DFT results

Formula	Symmetry	System	Method	Result	observed
monoclinic aluminium niobate	C2/m	-	r²SCAN	density 4.33 g/cm³; energy above competing phases -27 meV/atom; cohesive energy 6.64 eV/atom	-
Ga2AlAsTe2Se	Cm	-	r2SCAN+rVV10	volume 27 Å³/atom	-
CsK$_{2}$ intermetallic	Fd$\bar{3}$m	-	r2SCAN+rVV10	volume 90 Å³/atom	CsK2 (P63/mmc): volume = 87.50 Å³/atom (diffraction)
thallium technetium oxide (TlTcO$_{3}$)	Pm$\bar{3}$m	-	r²SCAN	largest atomic moment 0.88 μB; magnetisation 0.00 T; size of the spin polarisation at Fermi level 0.00 %; lead of parallel spins over the best other order -59 meV per magnetic atom	-
sodium trititanate	P2$_{1}$/m	neutral O monovacancy	r²SCAN	change of the net moment by a vacancy 2 μB	-
ZrTi7N8	Fm-3m	-	PBEsol	bulk modulus 295 GPa	-
potassium cadmium arsenide (KCd$_{4}$As$_{3}$)	R$\bar{3}$m	-	r²SCAN	volume 26 Å³/atom	volume = 25.91 Å³/atom (200 K, diffraction)
Ca$_{6}$Ge$_{2}$O	P2$_{1}$/c	interstitial F	the study of a defect (r2SCAN, against HSE06's band edges)	defect's formation energy in mid-gap, under the growth that favours it 0.15 eV; interstitial's formation energy in mid-gap, from its element -6.21 eV	-
Y$_{2}$CuAg intermetallic	P4/mmm	-	r²SCAN	bulk modulus 73 GPa	-
Li3Fe2F7	C2/c	-	r2SCAN+U	density 3.39 g/cm³; energy above competing phases 54 meV/atom	-
niobium platinum molybdenum sulfide (NbPtMoS$_{7}$)	C2/m	non-spin-polarized	r2SCAN+D4	energy of formation -0.7 eV/atom	-
Sb$_{3}$Se$_{6}$Y	P2$_{1}$/m	Na-on-Y substitution	the study of a defect in HSE06 (with r2SCAN+rVV10's lattice and size correction)	defect's acceptor level by HSE06, above the valence-band top 0.17 eV; defect's deepest level by HSE06, from the nearer band edge 0.17 eV	-